Relaxed structures from a DFT study of P on W's site in WO3 (P21/c)

They can include metastable forms and reference structures, such as a clean host or a free molecule. Learned potentials proposed many of the starting structures, and made any amorphous part.

A periodic cell (O48PW15, charge -1), relaxed in r2SCAN with forces of up to 0.41 eV/Å left:
64
Lattice="0 -10.3897 0 10.5708 0 0.0118 5.0934 -5.1948 7.7434" pbc="T T T"
O 9.214 -6.855 0.037
O 3.983 -6.842 0.037
O 3.854 -1.582 0.037
O 6.553 -3.649 0.082
O 9.36 -1.552 0.051
P 1.289 -9.227 1.482
O 7.9 -10.353 1.614
O 5.164 -10.299 1.606
W 6.549 -9.119 1.629
O 2.566 -5.25 1.614
O 10.488 -5.184 1.618
W 1.261 -3.929 1.633
O 2.441 -10.332 1.703
O 10.633 -10.246 1.746
O 7.891 -5.239 1.84
W 6.553 -4.016 1.803
O 5.153 -5.177 1.853
O 2.477 -7.997 2.004
O 10.711 -7.913 2.027
W 3.841 -11.673 2.191
W 9.269 -11.652 2.191
O 7.939 -7.839 2.224
O 5.26 -7.748 2.203
W 3.757 -6.678 2.154
W 9.348 -6.691 2.167
O 2.607 -2.646 2.212
O 5.241 -2.456 2.191
O 7.962 -2.529 2.181
O 10.61 -2.549 2.201
O 6.505 -9.476 3.812
O 11.79 -4.287 3.829
O 3.871 -11.269 3.911
O 9.21 -11.278 3.917
O 3.671 -6.319 3.875
O 9.409 -6.294 3.884
O 6.535 -4.092 3.908
O 11.821 -9.386 3.956
O 10.179 -13.213 5.506
O 12.864 -12.781 5.488
W 6.451 -8.998 5.5
O 4.896 -8.033 5.524
O 7.589 -7.599 5.468
W 11.731 -3.8 5.513
O 4.88 -13.202 5.587
O 7.577 -12.754 5.63
W 11.728 -9.026 5.63
W 6.442 -14.173 5.654
O 10.157 -8.057 5.683
O 12.847 -7.587 5.727
O 5.338 -5.431 5.908
O 7.975 -5.036 5.946
W 9.123 -11.6 6.075
W 14.418 -11.605 6.078
O 5.358 -10.6 6.081
O 10.656 -10.64 6.103
O 7.968 -10.191 6.073
O 13.246 -10.216 6.124
W 9.149 -6.424 6.069
W 14.39 -6.411 6.069
O 10.646 -5.396 6.114
O 13.245 -4.99 6.069
O 6.375 -14.081 7.712
O 11.665 -13.865 7.673
O 6.39 -8.702 7.67
